Simulation summary

Crystal & Space group & Case & Theory & net magnetization [μB per atom] & observed \\
\hline
Mn3SnC & Pm-3m & +2.4% biaxial strain in the (111) plane & WC & 0.63 & unstrained Mn3SnC (cubic antiperovskite, Pm-3m): saturation moment per atom 0.234 μB (powder, 5 K, SQUID magnetization) \\